Calculated properties

Calculations on Al3Pt3ZrHf2 [Amm2, orthorhombic] with PBEsol+SOC yield a ΔH_f of -1.04 eV/atom.
Calculations on a neutral missing Mg atom (V_Mg) in AlAu5Mg [P4/mmm, tetragonal] (28 atoms per supercell) with r²SCAN yield a DOS within ~0.4 eV of E_F of 0.298 states/eV per atom.
With PET-OMat-S (machine-learned potential), we obtain for Nb5Te [Cmmm, orthorhombic] (remark: without LO-TO splitting) a top zone-centre optical mode of 223 cm-1.
Calculations on Mn replacing Ti (Mn_Ti) (site 2 of 2) in GaTi8C4 [C2/m, monoclinic] (1/16 substitution) with PET-OMat-S (machine-learned potential) yield an energy of substitution of 1.29 eV.
Calculations on the (0001) surface of Fe2Co2Al [R-3m] (4.1 Å film) with TASK yield a net magnetization of 1.77 Bohr magnetons per atom.
With r²SCAN+rVV10, we obtain for an atomically thin sheet of MoW3S4Te4 [Cm, monoclinic] (2 monolayers) a mean nearest-neighbour (NN) spacing of 2.525 Å, a thickness d from the bottommost to the topmost atom of 10.72 Å and an avg. interlayer spacing of 7.036 Å.
With r²SCAN, we obtain for the (110) face of SnCu8 [I4/mmm, tetragonal] (11.0 Å thick layer) a vacuum work function of 4.52 eV.
With r²SCAN, we obtain for a neutral In vacancy in Mg4Ag3In [P4/mmm] (64-atom cell) a DOS within ~0.4 eV of E_F of 0.257 states/eV per atom.
Calculations on the (110) surface of Ag2HgGeS2Te2 [Fmm2] (6.0 Å film) with HSE12 yield a computed band-gap energy of 2.41 eV.
With TM, we obtain for Pd3Se4 [R-3m, rhombohedral] a DOS within ~0.4 eV of E_F of 0.393 states/eV per atom.
Calculations on Zn2Hg2CdTe5 [C2, monoclinic] with r²SCAN+D4 yield a computed minimum direct energy gap of 0.701 eV.
With r²SCAN, we obtain for Pb replacing Sn (Pb_Sn) (6-fold site) in Sn2In3AgS8 [R3m, rhombohedral] (1/4 substitution) an energy of substitution of -0.37 eV.
With r²SCAN+D3(BJ)+SOC, we obtain for the (100) face of GaCu2AsSe4 [I-42m, tetragonal] (11.4 Å thick layer) (remark: doubtful: it includes the strain energy of another functional's geometry) a surface energy of 0.68 J/m².
With AM05, we obtain for Hg replacing Al (Hg_Al) in chalcopyrite copper aluminum diselenide [I-42d, tetragonal] (1/8 substitution) (remark: doubtful: it includes the strain energy of another functional's geometry) an energy of substitution of 1.81 eV.
In the lab, MgBaPF (P4/nmm) shows a = 4.31, c = 9.503 Å (LaOAgS-type (1111) tetragonal, 293 K, powder XRD). With HSE, we obtain for MgBaPF [P4/nmm, tetragonal] a cell length a of 4.313 Å, a cell parameter along the c axis of 9.540 Å, a volumetric mass density of 3.961 g/cc, a mean nearest-neighbour (NN) spacing of 2.621 Å and a minimum distance between any two atoms of 2.600 Å.
Calculations on a neutral missing W atom (Va_W) (site 2 of 3) in W5VN6 [P-6m2, hexagonal] (48-atom simulation cell, with respect to the elemental phases) with HSE (remark: doubtful: it includes the strain energy of another functional's geometry) yield an E_f of -3.22 eV.
Calculations on the (010) surface of In6Ga2Bi [C2/m] (9.4 Å film) with OFR2 (remark: doubtful: it includes the strain energy of another functional's geometry) yield a surface energy of 0.41 J/m².
With GGA-PBEsol, we obtain for the (11-20) face of Zn2CaSrSi2 [P-3m1, trigonal] (4.2 Å thick layer) an E_vac − E_VBM of 2.48 eV.
With GGA-PBEsol, we obtain for VRuRhZn [F-43m] an incompressibility of 248 GPa.
With DFT-LDA, we obtain for the (100) face of NaCsPo [P4/nmm, tetragonal] (5.4 Å thick layer) (remark: doubtful: the pseudopotential, basis or grid may have caused an error) a computed band-gap energy of 1.85 eV.
With r²SCAN, we obtain for a neutral missing Mn atom (V_Mn) in MnCs3H5 [I4/mcm, tetragonal] (36 atoms per supercell) a mean outward displacement of first-shell atoms from the defect site of 0.409 Å and a largest host-atom relaxation distance of 0.806 Å.
Calculations on the (110) face of Sc5S2 [C2/c, monoclinic] (11.0 Å thick layer) with GGA-PBEsol yield a surface energy of 1.43 J/m².
With PET-OMat-S (machine-learned potential), we obtain for CdAuKS2 [P2/c, monoclinic] a ΔH_f of -0.72 eV/atom.
Calculations on the (001) face of Ru2W [I41/amd, tetragonal] (5.9 Å thick layer) with MVS yield a DOS within ~0.2 eV of E_F of 1.166 states/eV per atom.
Calculations on neutral H in an interstitial position (H_i) in RuCs2Cl2Br4 [I4/mmm, tetragonal] (36-atom simulation cell, with respect to the elemental phases) with GGA-PBEsol yield an E_f of 0.06 eV.
Calculations on a neutral missing Te atom (V_Te) (next to 1 Cd, 1 Hg and 2 Mg) in HgCd2MgTe4 [Pm, monoclinic] (32-atom simulation cell, with respect to the elemental phases) with HSE yield an E_f of 2.35 eV.
With PET-OMAD-S (machine-learned potential), we obtain for Mg4HfZr3Cu3AgIn4 [R3m] a transverse sound velocity v_t of the polycrystalline aggregate of 1.940 km s⁻¹ and a Debye temperature (elastic) of 244.2 K.
Calculations on Ga4P3Bi [P-43m] with SG4 yield an average volume per atom of 22.4 A^3/atom.
In the lab, undoped Ga0.5In0.5Sb (alloy, F-43m) shows a band gap of 0.34 eV. With HSE, we obtain for Al substituting for In in InGaSb2 [I-42d] (1 in 8) a computed widest band gap in the vicinity of the Fermi level of 0.584 eV and a computed HOMO-LUMO energy gap ΔE_HL of 0.584 eV.
With PET-OMat-S (machine-learned potential), we obtain for Pb substituting for Ag in Ag3Te [Pm-3m] (1 in 24) an energy of substitution of 0.25 eV.
With r²SCAN, we obtain for a neutral missing O atom (V_O) (2-fold site) in Ta2NaKO6 [Amm2, orthorhombic] (40 atoms per supercell) (remark: doubtful: the moment doesn't fit the electron count, so bands are partly filled on this k-mesh) a total spin magnetic moment of the cell of 1.445 μB and a highest spin moment of any atom of 0.070 μB.
With HSE, we obtain for the (100) face of CdSrBaAs2 [Cmc21, orthorhombic] (9.0 Å thick layer) a computed band-gap energy of 1.09 eV.